Simulation summary

r²SCAN run on MgScSe2 (space group P-3m1), neutral Se vacancy (next to 6 Mg), 36-atom cell finished: density of states N(E) averaged over approximately E_F ± 0.4 eV = 0.375 states/eV per atom
GGA-PBEsol run on Fe₄CoAl (space group P4/mmm, tetragonal), neutral V_Fe (14-fold site), 24 atoms/cell finished: density of states N(E) averaged over approximately E_F ± 0.4 eV = 0.997 states/eV per atom, spin polarization near the Fermi level = 6.66 %, total magnetization of the cell = 35.84 μB, maximum spin magnetic moment on a single atom = 2.589 μB
GGA-PBEsol run on CaFeGe₂O₆ (space group C2/c, monoclinic) finished: density of states N(E) averaged over approximately E_F ± 0.4 eV = 0.228 states/eV per atom, spin polarization near the Fermi level = -95.41 %, maximum spin magnetic moment on a single atom = 3.578 μB [experimental value: ordered moment = 4.4 μB (for Fe, 4 K, neutron powder diffraction)]
HSE run on V3Fe (space group Pm-3n), Cr substituting for Fe, 1 in 8 finished: density of states N(E) averaged over approximately E_F ± 0.4 eV = 0.579 states/eV per atom
TM run on NbVMn2 (space group P4/mmm) finished: density of states N(E) averaged over approximately E_F ± 0.4 eV = 0.462 states/eV per atom
GGA-PBEsol run on CoHfF₆ (space group Fm3̄m, cubic), neutral V_Co, 32 atoms/cell finished: density of states N(E) averaged over approximately E_F ± 0.4 eV = 0.391 states/eV per atom, spin polarization near the Fermi level = -89.60 %, total magnetization of the cell = 11 μB, maximum spin magnetic moment on a single atom = 2.972 μB
DFT-LDA run on Ni₄In₂SnBi₅ (space group P4̄2m, tetragonal) finished: density of states N(E) averaged over approximately E_F ± 0.4 eV = 0.568 states/eV per atom
r²SCAN run on Fe₂Pt₃Ni₃ (space group Pmmm, orthorhombic) finished: density of states N(E) averaged over approximately E_F ± 0.4 eV = 0.618 states/eV per atom, spin polarization near the Fermi level = -58.74 %, maximum spin magnetic moment on a single atom = 3.434 μB
DFT-LDA run on Sc₂TiN₃ (space group I4/mmm, tetragonal), P_N (next to 5 Sc and 1 Ti), 1 out of 15 finished: density of states N(E) averaged over approximately E_F ± 0.4 eV = 0.241 states/eV per atom
MS0 run on PtGaSi (space group P4/nmm, tetragonal), neutral V_Si, 24 atoms/cell finished: density of states N(E) averaged over approximately E_F ± 0.4 eV = 0.384 states/eV per atom
HSEsol run on Y₅Pt₂Ag (space group I4/mcm, tetragonal) finished: density of states N(E) averaged over approximately E_F ± 0.4 eV = 0.817 states/eV per atom
r²SCAN run on Hf₃Zr₂S₆Te₄ (space group P1, triclinic) finished: density of states N(E) averaged over approximately E_F ± 0.4 eV = 0.197 states/eV per atom
r²SCAN+rVV10 run on CaPd4Ge2 (space group P42/mnm) finished: density of states N(E) averaged over approximately E_F ± 0.4 eV = 0.434 states/eV per atom
HISS run on FeCo₁₁Ni₃Cu₃ (space group Cm, monoclinic), short dopant–dopant distance (remark: doubtful: the run may have ended in a false, metastable or unconverged electronic or spin state) finished: density of states N(E) averaged over approximately E_F ± 0.4 eV = 0.223 states/eV per atom, spin polarization near the Fermi level = -8.91 %, total magnetization of the cell = 53.58 μB, maximum spin magnetic moment on a single atom = 3.298 μB
r²SCAN run on TiNb₃S₆ (space group P6₃22, hexagonal), Mn_Ti, 1 out of 4 finished: density of states N(E) averaged over approximately E_F ± 0.4 eV = 0.294 states/eV per atom, spin polarization near the Fermi level = 71.27 %, total magnetization of the cell = 7.346 μB, maximum spin magnetic moment on a single atom = 4.306 μB
DFT-LDA run on B2 NiMn finished: density of states N(E) averaged over approximately E_F ± 0.4 eV = 0.913 states/eV per atom, spin polarization near the Fermi level = -34.51 %, maximum spin magnetic moment on a single atom = 3.333 μB
GGA-PBEsol run on Ru₃CoAgAl₅ (space group Cm, monoclinic), Ni_Ru (next to 1 Ag, 7 Al, 2 Co and 4 Ru), 1 out of 9 finished: density of states N(E) averaged over approximately E_F ± 0.4 eV = 0.561 states/eV per atom, spin polarization near the Fermi level = -26.87 %, total magnetization of the cell = 6.471 μB, maximum spin magnetic moment on a single atom = 1.724 μB
r²SCAN run on tungsten (space group Im3̄m, cubic), Sn_W, 1 out of 54 (remark: doubtful) finished: density of states N(E) averaged over approximately E_F ± 0.4 eV = 0.466 states/eV per atom
AM05 run on InGaS₂ (space group I4/mcm, tetragonal), Si_Ga, 1 out of 8 finished: density of states N(E) averaged over approximately E_F ± 0.4 eV = 0.048 states/eV per atom
GGA-PBEsol run on TaMoRuCo₄Rh (space group Amm2, orthorhombic) finished: density of states N(E) averaged over approximately E_F ± 0.4 eV = 0.910 states/eV per atom, E_mix (ref. TaMoRuCo₅ and TaMoRuRh₅, both Amm2) = 0.691 meV/atom
GGA-PBEsol run on Co₃Al₂Si (space group P4/mmm, tetragonal), Ga_Al, 1 out of 8 finished: density of states N(E) averaged over approximately E_F ± 0.4 eV = 0.515 states/eV per atom, spin polarization near the Fermi level = 12.36 %, total magnetization of the cell = 4.735 μB, maximum spin magnetic moment on a single atom = 0.505 μB
GGA-PBEsol run on Hf3Ti2In3 (space group P63/mcm), neutral In vacancy, 32-atom cell finished: density of states N(E) averaged over approximately E_F ± 0.4 eV = 1.110 states/eV per atom
GGA-PBEsol run on paramelaconite (Cu₄O₃), P_O (site 1 of 2), 1 out of 12 (remark: doubtful: it relaxed to a cell whose proportions differ from the given one's by over 8%) finished: density of states N(E) averaged over approximately E_F ± 0.4 eV = 0.367 states/eV per atom, spin polarization near the Fermi level = -1.76 %, total magnetization of the cell = 1.785 μB, maximum spin magnetic moment on a single atom = 0.253 μB
GGA-PBEsol run on La₃InO₃ (space group C2/m, monoclinic), neutral V_In, 28 atoms/cell (remark: doubtful: it relaxed to a cell whose proportions differ from the given one's by over 8%) finished: density of states N(E) averaged over approximately E_F ± 0.4 eV = 0.336 states/eV per atom
r²SCAN run on Zr6RhSb2 (space group P31m), In substituting for Sb, 1 in 6 finished: density of states N(E) averaged over approximately E_F ± 0.4 eV = 0.830 states/eV per atom
r²SCAN run on Fe₆CoPt₂Ni (space group P4mm, tetragonal), Cu_Fe (next to 4 Fe and 8 Pt), 16.7% Cu doping finished: density of states N(E) averaged over approximately E_F ± 0.4 eV = 0.560 states/eV per atom, spin polarization near the Fermi level = -46.96 %, total magnetization of the cell = 17.39 μB, maximum spin magnetic moment on a single atom = 3.166 μB
r²SCAN run on MnRh₆Pt (space group Pmmm, orthorhombic) finished: density of states N(E) averaged over approximately E_F ± 0.4 eV = 1.278 states/eV per atom, maximum spin magnetic moment on a single atom = 3.803 μB
GGA-PBEsol run on Sc₃NbO (space group Pm3̄m, cubic) finished: density of states N(E) averaged over approximately E_F ± 0.4 eV = 1.040 states/eV per atom
vdW-DF2 run on TiMnCoGa (space group F4̄3m, cubic) finished: density of states N(E) averaged over approximately E_F ± 0.4 eV = 1.080 states/eV per atom, spin polarization near the Fermi level = -59.38 %, maximum spin magnetic moment on a single atom = 0.981 μB
EV93 run on AuSn2Sb (space group R-3m), neutral H interstitial, 28-atom cell finished: density of states N(E) averaged over approximately E_F ± 0.4 eV = 0.420 states/eV per atom
BEEF-vdW run on La₂Rh₃Ge (space group P6₃/mmc, hexagonal), neutral V_Rh, 36 atoms/cell finished: density of states N(E) averaged over approximately E_F ± 0.4 eV = 0.687 states/eV per atom
HISS run on Hf2Zr2Al3 (space group P6/mmm) finished: density of states N(E) averaged over approximately E_F ± 0.4 eV = 0.371 states/eV per atom